DFT results

Mg₂₃Y in No. 189 by a learned potential, on a structure that the potential relaxed and DFT didn't → volume of the MLFF-optimized structure without DFT optimization 23.20 A^3/atom, MLFF formation energy E_form of the MLFF-optimised structure without DFT re-optimisation 0.000 eV atom⁻¹, ΔE_MLIP vs. competing phases (MLIP-relaxed, not DFT-relaxed) 15 meV per atom
YK₂F₅ in No. 63 by a learned potential, on a structure that the potential relaxed and DFT didn't → volume of the MLFF-optimized structure without DFT optimization 16.30 A^3/atom, MLFF formation energy E_form of the MLFF-optimised structure without DFT re-optimisation -3.658 eV atom⁻¹, ΔE_MLIP vs. competing phases (MLIP-relaxed, not DFT-relaxed) 116 meV per atom [expt.: YK2F5 (Pnma): volume = 16.20 Å³/atom (293 K, diffraction)]
ReTi₄O₂ in No. 194 by a learned potential, on a structure that the potential relaxed and DFT didn't → volume of the MLFF-optimized structure without DFT optimization 12.38 A^3/atom, MLFF formation energy E_form of the MLFF-optimised structure without DFT re-optimisation -1.642 eV atom⁻¹, ΔE_MLIP vs. competing phases (MLIP-relaxed, not DFT-relaxed) 98 meV per atom
Sr4CaSi2HI in I4/mcm by a learned potential, on a structure that the potential relaxed and DFT didn't → volume of the MLFF-optimized structure without DFT optimization 30.32 A^3/atom, MLFF formation energy E_form of the MLFF-optimised structure without DFT re-optimisation -0.655 eV atom⁻¹, ΔE_MLIP vs. competing phases (MLIP-relaxed, not DFT-relaxed) 111 meV per atom
GeB₂O₄ in No. 33 by a learned potential, on a structure that the potential relaxed and DFT didn't → volume of the MLFF-optimized structure without DFT optimization 9.37 A^3/atom, MLFF formation energy E_form of the MLFF-optimised structure without DFT re-optimisation -2.302 eV atom⁻¹, ΔE_MLIP vs. competing phases (MLIP-relaxed, not DFT-relaxed) 47 meV per atom
TiHf₂Sc₃C₄ in No. 12 by a learned potential, on a structure that the potential relaxed and DFT didn't → volume of the MLFF-optimized structure without DFT optimization 14.66 A^3/atom, MLFF formation energy E_form of the MLFF-optimised structure without DFT re-optimisation -0.743 eV atom⁻¹, ΔE_MLIP vs. competing phases (MLIP-relaxed, not DFT-relaxed) 70 meV per atom
Sc5Ta2N8 in C2/m by a learned potential, on a structure that the potential relaxed and DFT didn't → volume of the MLFF-optimized structure without DFT optimization 11.64 A^3/atom, MLFF formation energy E_form of the MLFF-optimised structure without DFT re-optimisation -1.779 eV atom⁻¹, ΔE_MLIP vs. competing phases (MLIP-relaxed, not DFT-relaxed) 41 meV per atom
Hf2Nb3BeGeSi2 in Pnma by a learned potential, on a structure that the potential relaxed and DFT didn't → volume of the MLFF-optimized structure without DFT optimization 16.08 A^3/atom, MLFF formation energy E_form of the MLFF-optimised structure without DFT re-optimisation -0.717 eV atom⁻¹, ΔE_MLIP vs. competing phases (MLIP-relaxed, not DFT-relaxed) 8 meV per atom
AlScLu in No. 194 by a learned potential, on a structure that the potential relaxed and DFT didn't → volume of the MLFF-optimized structure without DFT optimization 22.59 A^3/atom, MLFF formation energy E_form of the MLFF-optimised structure without DFT re-optimisation -0.343 eV atom⁻¹, ΔE_MLIP vs. competing phases (MLIP-relaxed, not DFT-relaxed) -1 meV per atom
Zr3Ni6Al2 in Im-3m by a learned potential, on a structure that the potential relaxed and DFT didn't → volume of the MLFF-optimized structure without DFT optimization 14.13 A^3/atom, MLFF formation energy E_form of the MLFF-optimised structure without DFT re-optimisation -0.569 eV atom⁻¹, ΔE_MLIP vs. competing phases (MLIP-relaxed, not DFT-relaxed) 17 meV per atom
SnHgCu₂Te₄ in No. 62 by a learned potential, on a structure that the potential relaxed and DFT didn't → volume of the MLFF-optimized structure without DFT optimization 29.45 A^3/atom, MLFF formation energy E_form of the MLFF-optimised structure without DFT re-optimisation -0.179 eV atom⁻¹, ΔE_MLIP vs. competing phases (MLIP-relaxed, not DFT-relaxed) 29 meV per atom
Sc3Hf2Pt3 in P63/mcm by a learned potential, on a structure that the potential relaxed and DFT didn't → volume of the MLFF-optimized structure without DFT optimization 19.27 A^3/atom, MLFF formation energy E_form of the MLFF-optimised structure without DFT re-optimisation -0.964 eV atom⁻¹, ΔE_MLIP vs. competing phases (MLIP-relaxed, not DFT-relaxed) 52 meV per atom